Simulation summary

crystal; symmetry; system; method; remark; result; observed
triclinic Ag₂CuPO₄; P1; under uniaxial strain of +0.8% in the [001] direction; DFT (PBEsol); -; electron effective mass m* 1.06 mₑ; -
tetragonal Tl₃NbO₄; I-42m; -; r2SCAN meta-GGA; -; atomic volume 22.6 Å3/atom; -
monoclinic C₆HBr₂N₃O₆; C2; -; r2SCAN+D3(BJ); without LO-TO splitting; highest-frequency Γ mode without LO–TO splitting 3213 cm^-1; -
tetragonal Pd₅Au; P4/mmm; -; HSE03; -; B0 169 GPa; -
cubic PdAl₂; Fm-3m; biaxial ε∥ = -1%, (110) plane; SevenNet-l3i5 (machine-learned potential); -; "ΔE vs. the undeformed cell 0.897 meV/atom; direction-averaged in-plane stress σip (positive for tension) -0.900 GPa"; -
SnPb4S2Te3; I4mm; +1.6% biaxial strain in the (001) plane; PET-OMAD-S (machine-learned potential); -; "ΔE vs. the undeformed cell 5.658 meV/atom; direction-averaged in-plane stress σip (positive for tension) 1.799 GPa"; -
tetragonal FePt₃; I4/mmm; biaxial ε∥ = +1.5%, (001) plane; PET-OMat-S (machine-learned potential); -; atomic volume 15.1 Å3/atom; unstrained FePt3 (Pm-3m): volume 14.42 Å³/atom (diffraction)
tetragonal NaAlSe₂; I-42d; -; DFT (PBEsol); -; "crystallographic density Dx 3.340 g cm⁻³; average nearest-neighbor distance 2.517 angstrom; unit cell dimension a 6.642 angstrom; lattice parameter c 9.372 angstrom; ⟨d⟩ from the Na site to its 4 NNs 2.893 angstrom"; -
triclinic C₂₂H₁₈Cl₂N₂Pd; P-1; -; HSE06+D3(BJ); -; calculated smallest direct gap 3.929 eV; -
rhombohedral Mg₃CdHfO₆; R3m; -; r2SCAN meta-GGA; -; "unit cell dimension a 3.417 angstrom; lattice parameter c 42.91 angstrom; crystallographic density Dx 5.281 g cm⁻³; average nearest-neighbor distance 1.965 angstrom"; -
rhombohedral AuInO₂; R-3m; -; DFT (PBEsol); -; frequency of the lowest Γ-point optical mode (negative values denote imaginary frequencies) 96.00 cm^-1; -
cubic LuRuZn₄; F-43m; -; MS2; doubtful: the average over energy may be far from the value at the Fermi level itself, and can even change the other way; DOS within ~0.2 eV of EF 0.526 states/eV per atom; -
monoclinic Ga₂Si₂O₇; C2/m; under uniaxial strain of -1.2% in the [001] direction; GLLB-SC; doubtful: the differences between the cells may be largely numerical noise or rounding; electron effective mass m* 0.43 mₑ; -
rhombohedral BaSrHf₂O₆; R3m; -; HSE06 hybrid DFT; doubtful; harmonic mean of the directional hole effective masses 1.206 mₑ; -
rhombohedral KCuC₂N₂; R-3m; -; r2SCAN meta-GGA; doubtful: two programs disagree under PBEsol; atomic volume 22.4 Å3/atom; -
rhombohedral Zn₂LaBiO₆; R-3; shear strain of +5.4% between the [11-20] and [1-100] directions; evGW@r2SCAN; -; calculated smallest direct gap 4.434 eV; -
triclinic C₄H₄Br₂; P-1; -; DFT-LDA; -; harmonic mean of the directional hole effective masses 3.010 mₑ; -
monoclinic PdCo₂Pt₅Ni₂; P2/m; -; HSE06 hybrid DFT; -; magnetic moment 0.93 μB/atom; -
Nb3Ru4In; R-3m; +1.5% biaxial strain in the (0001) plane; HSE12s; -; calculated bandgap energy 0.00 eV; -
Cs2NaNF6; Fm-3m; at 6 GPa; HSE06 hybrid DFT; -; calculated bandgap energy 4.28 eV; -
tetragonal CO₂; P4₂/mnm; under 8 GPa; HSE06+D3; doubtful; harmonic mean of the directional hole effective masses 1.776 mₑ; -
Ta5WRu4; P4/mmm; -; PET-OMat-S (machine-learned potential); -; atomic volume 16.2 Å3/atom; -
BaBi2S4; Cmcm; -; DFT (PBEsol); -; "photon energy at which the absorption coefficient reaches 10 μm⁻¹ 1.923 eV; R(589 nm) 43.26 %; refractive index at a wavelength of 589 nm 4.664; refractive index at a wavelength of 193 nm 1.472; absorption index k at 193 nm 1.751"; -
CrFe3PtNi; Pm; -; MACE-MPA-0 (machine-learned potential); -; atomic volume 12.5 Å3/atom; -